- carbon diselenide (P42/mnm), 4.5 GPa: GLLB-SC mean electron mass 0.56 m_e
- Ge2H6O2S (Cmcm): r²SCAN+D3(BJ)-ATM mean electron mass 0.78 m_e
- SrCaBi4O8 (Cm): TASK mean electron mass 0.47 m_e
- C6H16I2N2Pd (C2/c): r²SCAN-L mean electron mass 1.24 m_e
- C6H16Al2Cl4N2 (P-1), 1.5 GPa: HSE06+D3(BJ) (remark: doubtful: the cell isn't fully relaxed) mean electron mass 0.85 m_e
- C2H4S2 (Pna21): HSE06+D3(BJ) mean electron mass 2.28 m_e
- Ga4BP5 (I-4m2): PBEsol mean electron mass 0.32 m_e
- HfAl2F8 (C2/m), +2% (010) biaxial strain, out-of-plane dimension fixed: PBEsol (remark: doubtful) mean electron mass 6.04 m_e
- C12Cl8N4Se2 (C2/m): rVV10 (remark: doubtful: the gap is so narrow that the bands may be inverted) mean electron mass 6.93 m_e
- In8AsP3Sb4 (C2): r2SCAN mean electron mass 0.02 m_e
- Pb2TiO3F2 (P4/nmm): PBEsol mean electron mass 0.84 m_e
- cubic monocalcium silicate perovskite: LDA (VWN) mean electron mass 0.39 m_e
- selenium(IV) oxide (Pmc21), +2% (010) biaxial strain: LDA mean electron mass 1.21 m_e
- YAl2GaN4 (Cmmm), in the unit cell of ScAl2GaN4: r2SCAN mean electron mass 0.43 m_e
- Cd2Sn3O8 (C2/m): r²SCAN-L mean electron mass 0.23 m_e
- BaCu2O2 (I41/amd): PBEsol mean electron mass 0.33 m_e
- GaAl5P4As2 (Cm), +2% biaxial strain in the (001) plane, other dimensions held: r²SCAN+rVV10 mean electron mass 0.25 m_e
- YGaN2 (C2/m): r2SCAN mean electron mass 0.44 m_e
- In2GaSe2S (P3m1), sheared by +3.6% between the [1-100] and [0001] axes: r²SCAN+D3(BJ) mean electron mass 0.14 m_e
- wurtzite ZnTe (P63mc): TASK mean electron mass 0.15 m_e; vs experimental value: ZnTe (F-43m): electron mass 0.13 m_e
- BaF2 (P63/mmc): LDA mean electron mass 0.54 m_e
- SnGe6Se3Te4 (R3m), +1.5% (0001) biaxial strain, out-of-plane dimension fixed: rev-vdW-DF2 (remark: doubtful) mean electron mass 0.32 m_e
- silver(I) perrhenate (I41cd): r²SCAN+D3(BJ) (remark: doubtful) mean electron mass 4.19 m_e
- KRhSe2 (R-3m), +1% uniaxial strain along [0001]: MVS mean electron mass 0.37 m_e
- LiCd2GaS4 (I-4), +4.5% (001) biaxial strain: r2SCAN mean electron mass 0.22 m_e
- C28H24N2O4S4 (P-1), 1 GPa: HLE16 mean electron mass 2.26 m_e
- BaCdSeTe (R3m): TASK mean electron mass 0.22 m_e
- sodium tantalum oxide (Cmmm): r2SCAN mean electron mass 0.52 m_e
- LiSb3O4Br2 (Amm2), -2% biaxial strain in the (100) plane: PBEsol mean electron mass 0.56 m_e
- Li2SnS2Se (Cmc21): PBEsol mean electron mass 0.40 m_e
- MgZn5Te6 (P3m1): PBEsol mean electron mass 0.10 m_e
- MgCd2ZnTe4 (R3m), -0.75% (0001) biaxial strain: PBEsol mean electron mass 0.09 m_e